Simulation summary

formula; space group; system; functional; remark; result; expt.
AlAs; P4_2/mnm; -; sX-LDA; without LO-TO splitting; highest zone-center phonon 393 cm-1; AlAs (zinc blende, F-43m): highest zone-centre phonon 363 cm⁻¹ (Raman)
NaHTe; C2; -; PET-OMAD-S (machine-learned potential); -; bulk modulus 9 GPa; -
Na2CaHfTe4; P2/m; at 4 GPa; revM11; -; computed band gap 5.03 eV; -
SrCuGa; P6_3/mmc; -; PET-OMAD-S (machine-learned potential); -; volume 23.2 Å³/atom; -
AgH4MoNSe4; I-4; -; HSE06+D3; -; "density 4.462 g/cm³; mean distance to the nearest neighbour 1.761 Å; lattice constant a 8.221 Å; lattice constant c 5.922 Å; mean distance from the Se site to its first shell of neighbours 2.324 Å"; -
SnPbSi2Se6; P312; -; r2SCAN+rVV10; -; computed band gap 0.27 eV; -
Cs2AuAlH6; Cm; on the lattice of Cs2AuGaH6; HSE06; "doubtful: it relaxed to a cell whose proportions differ from the given one's by over 8%; without LO-TO splitting"; highest zone-center phonon 2061 cm-1; -
Hf2VC; P6_3/mmc; -; PBEsol; -; "elastic constant C13 87.53 GPa; elastic constant C33 218.3 GPa; elastic constant C44 39.92 GPa; largest spin moment on one atom 0.953 μB; Poisson's ratio (Hill average) 0.339; longitudinal speed of sound in a polycrystal 4.364 km/s"; -
D019 MoIr3; -; -0.75% biaxial strain in the (0001) plane; r2SCAN-L; -; volume 14.5 Å³/atom; unstrained MoIr3 (P63/mmc): volume 14.29 Å³/atom (diffraction)
ScZr2ZnN; P4/mmm; -; r2SCAN+D3(BJ)+SOC; -; formation energy -1.02 eV/atom; -
Ti2CuGe; P4/mmm; -; HSE06; without LO-TO splitting; highest zone-center phonon 333 cm-1; -
ScNbAl4; F-43m; -; r2SCAN; without LO-TO splitting; highest zone-center phonon 527 cm-1; -
ScAlO3; R32; -; MS1; doubtful; electron effective mass 2.00 m_e; -
Ca2Sb; P4/nmm; -; r2SCAN; doubtful; "resistivity from phonons at 300 K (in the basal plane) 111.9 μΩ cm; resistivity from phonons at 300 K (along c) 399.7 μΩ cm; electron-phonon coupling constant λ 0.487; electrons' mean free path at 300 K 2.602 nm"; -
Sc2ZrPdPt2; C2/c; +2% biaxial strain in the (001) plane; r2SCAN; without LO-TO splitting; highest zone-center phonon 227 cm-1; -
Sn5Si2C; P3m1; at 4 GPa; r2SCAN; -; volume 24.7 Å³/atom; -
In3Al4P6As; R3m; -; SCAN; -; computed band gap 1.49 eV; -
ZrAuGe2; P4/nmm; -; HSE06; -; formation energy -0.46 eV/atom; -
Mo4SnPN2; P-6m2; -; PBEsol; -; lowest optical phonon at the zone centre (negative if imaginary) 76.52 cm⁻¹; -
ordered Sc0.5In0.5N; R-3m; -; LDA; -; "elastic constant C13 111.4 GPa; elastic constant C33 395.8 GPa; elastic constant C44 110.2 GPa; Poisson's ratio (Hill average) 0.247; longitudinal speed of sound in a polycrystal 7.514 km/s; transverse speed of sound in a polycrystal 4.354 km/s"; -
SrNiRuGe2; I-4m2; +3% biaxial strain in the (001) plane; MACE-MPA-0 (machine-learned potential); -; "energy relative to the unstrained cell 10.73 meV/atom; mean in-plane stress, positive in tension 3.014 GPa"; -
ZrGe; Cmcm; -3% biaxial strain in the (001) plane; PET-OMAD-S (machine-learned potential); -; "energy relative to the unstrained cell 23.86 meV/atom; mean in-plane stress, positive in tension -7.146 GPa"; -
InN; F-43m; +1.6% biaxial strain in the (001) plane, other dimensions held; vdW-DF2; -; lowest optical phonon at the zone centre (negative if imaginary) 384.6 cm⁻¹; -
Heusler TiCo2Al; -; +3.6% biaxial strain in the (001) plane, other dimensions held; SevenNet-0 (machine-learned potential); -; lowest optical phonon at the zone centre (negative if imaginary) 87.58 cm⁻¹; -